## Ga2 S2 Se2 Zn1 [Cmm2]
LDA results
density: 4.795 g/cm³
mean distance to the nearest neighbour: 2.323 Å
lattice constant b: 7.506 Å
lattice constant c: 5.353 Å

## Y2Sc3Ga2N7 [Imm2]
PBE results
density: 5.410 g/cm³
mean distance to the nearest neighbour: 2.222 Å
lattice constant a: 3.220 Å
lattice constant b: 4.697 Å
lattice constant c: 22.33 Å
mean distance from the Ga site to its 6 nearest neighbours: 2.250 Å

## Pt1 S1 Te1 [P-6m2]
rev-vdW-DF2 results
density: 9.157 g/cm³
mean distance to the nearest neighbour: 2.607 Å
lattice constant a: 3.627 Å
lattice constant c: 11.29 Å
mean distance from the Pt site to its 6 nearest neighbours: 2.607 Å

## Cu1 Ni1 [Cmmm]
PBEsol results
density: 9.352 g/cm³
mean distance to the nearest neighbour: 2.420 Å
lattice constant a: 2.581 Å
lattice constant b: 4.094 Å
lattice constant c: 4.109 Å
shortest distance from Ni to another atom: 2.420 Å

## Ga2 Mo1 Sc1 [Pmm2]
PBEsol results
density: 6.965 g/cm³
mean distance to the nearest neighbour: 2.762 Å
lattice constant a: 2.853 Å
lattice constant b: 4.487 Å
lattice constant c: 5.221 Å
mean distance from the Mo site to its 12 nearest neighbours: 2.849 Å

## Al2 Ba1 Hf1 O6 [R32]
PBEsol results
density: 7.161 g/cm³
mean distance to the nearest neighbour: 1.994 Å
lattice constant a: 5.342 Å
lattice constant c: 13.11 Å
mean distance from the Hf site to its 3 nearest neighbours: 2.053 Å

## antiperovskite CdCNi3
PBE results
density: 8.634 g/cm³
mean distance to the nearest neighbour: 2.093 Å
lattice constant a: 3.866 Å
mean distance from the Cd site to its 12 nearest neighbours: 2.734 Å
expt.: a = 3.844 Å (powder)

## Lu2 O2 Se1 [P-3m1]
PBEsol results
density: 9.800 g/cm³
mean distance to the nearest neighbour: 2.336 Å
lattice constant a: 3.694 Å
lattice constant c: 6.607 Å
mean distance from the Lu site to its 4 nearest neighbours: 2.201 Å
expt.: a = 3.741 Å (single crystal, 100 K, single-crystal X-ray diffraction)

## ordered SnSe0.5Te0.5 [P4/mmm]
r2SCAN results
density: 6.160 g/cm³
mean distance to the nearest neighbour: 3.104 Å
lattice constant a: 4.390 Å
lattice constant c: 6.209 Å
mean distance from the Sn site to its 6 nearest neighbours: 3.104 Å

## C1 Nb1 [P63/mmc]
r2SCAN results
density: 7.569 g/cm³
mean distance to the nearest neighbour: 2.230 Å
lattice constant a: 3.150 Å
lattice constant c: 10.72 Å
mean distance from the C site to its 6 nearest neighbours: 2.260 Å
expt.: C1 Nb1 (Fm-3m): density = 7.6 g/cm³ (given as specific gravity)

## Mg3S2Se [I-4m2]
PBEsol results
density: 2.525 g/cm³
mean distance to the nearest neighbour: 2.472 Å
lattice constant a: 4.066 Å
lattice constant c: 17.18 Å
mean distance from the Mg site to its 4 nearest neighbours: 2.488 Å

## rock-salt ZnO [Fm-3m], +0.8% biaxial strain in the (001) plane
PBEsol results
density: 6.877 g/cm³
mean distance to the nearest neighbour: 2.117 Å
shortest distance from O to its first shell of neighbours: 2.117 Å
longest distance from O to its first shell of neighbours: 2.154 Å
strain normal to the (001) plane: -0.925 %
expt.: unstrained ZnO (rock salt, Fm-3m): density = 6.91 g/cm³

## Nb1 Re5 [Cmmm]
LDA results
density: 18.99 g/cm³
mean distance to the nearest neighbour: 2.669 Å
lattice constant a: 3.100 Å
lattice constant b: 13.16 Å
lattice constant c: 4.387 Å
mean distance from the Re site to its 8 nearest neighbours: 2.685 Å

## AuBiCl4 [Cmmm]
PBE+D3(BJ) results
density: 5.275 g/cm³
mean distance to the nearest neighbour: 2.685 Å
lattice constant a: 8.811 Å
lattice constant b: 9.737 Å
lattice constant c: 4.020 Å
mean distance from the Cl site to its first shell of neighbours: 2.696 Å

## Ge1 Hf2 O6 [I4/mmm]
PBEsol results
density: 9.552 g/cm³
mean distance to the nearest neighbour: 2.137 Å
lattice constant a: 3.505 Å
lattice constant c: 14.87 Å
mean distance from the Ge site to its 8 nearest neighbours: 2.119 Å

## Mo3Fe3Al2 [R-3m]
PBEsol results
density: 8.117 g/cm³
mean distance to the nearest neighbour: 2.484 Å
lattice constant a: 4.190 Å
lattice constant c: 20.56 Å
mean distance from the Al site to its 14 nearest neighbours: 2.742 Å